## tetragonal SrLa2Sn2 (space group P4/mbm, no. 127)
r2SCAN+SOC results
ΔE_f: -0.78 eV atom⁻¹

## rhombohedral Ca2Pd3Si (space group R-3m, no. 166), neutral calcium vacancy (VCa), 24-atom cell
HISS results
electronic density of states near the Fermi level (within about 0.4 eV): 0.218 states/eV per atom

## tetragonal Zr8Au (space group I4/mmm, no. 139)
rev-vdW-DF2 results
electronic density of states near the Fermi level (within about 0.2 eV): 1.358 states/eV per atom

## orthorhombic Ag3AsS4 (space group Pmn21, no. 31), zinc substitutional on silver (ZnAg) (site 2 of 2), 1 in 12
r²SCAN results
computed maximum bandgap in the neighbourhood of the Fermi energy: 0.765 eV
computed energy of the lowest unoccupied state relative to the highest occupied state: 0.000 eV

## monoclinic CsBiN (space group C2/m, no. 12), phosphorus substitutional on nitrogen (PN), 1 in 8
DFT-LDA results
remark: doubtful: it includes the strain energy of another functional's geometry
ΔE_sub: 0.47 eV

## rhombohedral In4AlN3P2 (space group R3m, no. 160), carbon substitutional on nitrogen (CN) (next to 4 In), 11.1% C
r2SCAN+SOC results
electronic density of states near the Fermi level (within about 0.4 eV): 0.092 states/eV per atom

## CaAlSiN3 (space group P21)
r2SCAN+D3(BJ) results
effective mass of electrons: 1.11 m_e

## rhombohedral Ga4AlAsSb4 (space group R3m, no. 160)
r²SCAN results
ΔE_f: -0.26 eV atom⁻¹

## CaCu4Zn4 (space group I4/m), (101) surface, 7.6 Å film
r2SCAN+D3(BJ) results
remark: doubtful
electronic density of states near the Fermi level (within about 0.2 eV): 0.418 states/eV per atom

## pirquitasite (Ag2ZnSnS4) (space group I-4, no. 82)
ωB97X results
computed maximum bandgap in the neighbourhood of the Fermi energy: 6.157 eV
computed energy of the lowest unoccupied state relative to the highest occupied state: 6.157 eV

## rhombohedral KIO3 (space group R3, no. 146)
DFT-LDA results
computed maximum bandgap in the neighbourhood of the Fermi energy: 2.854 eV
computed energy of the lowest unoccupied state relative to the highest occupied state: 2.854 eV
expt.: KIO3 (P1): optical gap = 4.02 eV (single crystal, 298 K, optical absorption edge)

## tetragonal NdSF (space group P4/nmm, no. 129), (100) facet, 9.7 Å film
CHGNet 0.3.0 (machine-learned potential) results
surface energy γ: 0.67 J/m2

## BaIn3Bi (space group I4mm), (100) surface, 4.9 Å film
HISS results
remark: doubtful: the cells may differ in a second way, such as a distortion that only some of them made, so their differences needn't come from the stated change
work function: 3.54 eV

## tetragonal NbPd8 (space group I4/mmm, no. 139), (100) facet, 12.4 Å film
r2SCAN+D3(BJ)-ATM results
work function: 4.71 eV

## monoclinic Ni6Au2Sn9Pb3 (space group Pm, no. 6)
PET-OMat-S (machine-learned potential) results
arithmetic mean of the Voigt and Reuss shear moduli: 27.50 GPa
Hill-averaged Young's modulus: 73.42 GPa
maximum zone-centre phonon frequency ω_max of the modelled cell: 189.4 1/cm
enthalpy of mixing ΔH_mix from the R-3m end members Ni3AuSn6 and Ni3AuPb6: 11.90 meV/atom
ν_H: 0.335
polycrystalline P-wave velocity: 3.410 km s⁻¹

## orthorhombic Fe2NiTe2 (space group Ibam, no. 72)
rVV10 results
ΔE_f: 0.04 eV atom⁻¹

## tetragonal Pd9AuSn2 (space group P4/mmm, no. 123), neutral palladium vacancy (VPd) (site 2 of 4), 24-atom cell
r²SCAN results
average outward breathing displacement of the defect's nearest neighbours: -0.038 angstrom
largest displacement of a host atom: 0.118 angstrom

## orthorhombic Cs2PtBi2 (space group Cmcm, no. 63)
SCAN+rVV10 results
computed electronic band gap: 0.53 eV

## C15 TaV2, antimony substitutional on tantalum (Sb_Ta), 1 in 8
r²SCAN results
ΔE_sub: 0.22 eV

## orthorhombic MgCrFe2B4 (space group Pmmm, no. 47)
GGA-PBEsol results
electronic density of states near the Fermi level (within about 0.4 eV): 0.485 states/eV per atom
spin polarization near the Fermi level: -0.22 %
largest local magnetic moment (spin contribution): 1.033 Bohr magnetons

## clinopyroxene MgGeO3 (space group C2/c, no. 15), molybdenum substitutional on magnesium (MoMg) (site 2 of 2), 12.5% Mo
r2SCANh results
remark: doubtful: the moment doesn't fit the electron count, so bands are partly filled on this k-mesh
computed maximum bandgap in the neighbourhood of the Fermi energy: 1.779 eV
computed energy of the lowest unoccupied state relative to the highest occupied state: 0.000 eV
M_tot per cell: 2.25 Bohr magnetons
largest local magnetic moment (spin contribution): 1.903 Bohr magnetons
expt.: undoped MgGeO3 (Pbca): optical gap = 5.68 eV (polycrystal, 295 K, diffuse reflectance)

## tetragonal Ca2Ag3AlSn4 (space group P-4m2, no. 115), neutral silver vacancy (VAg) (5-fold site), 30-atom cell
optB88-vdW results
electronic density of states near the Fermi level (within about 0.4 eV): 0.284 states/eV per atom

## rhombohedral Sc4RhPd2Ga (space group R-3m, no. 166), copper substitutional on palladium (CuPd), 1 in 8
r²SCAN results
unit cell dimension a: 4.645 angstrom
cell length c: 22.80 angstrom
mean dopant-site bond length (CN = 14): 3.024 angstrom
relative change in mean atomic volume: -0.353 %

## Pb5CdS6 (space group P-3m1), (10-10) surface, 3.6 Å film
MS-PBEl results
conduction band minimum below the vacuum level: 3.41 eV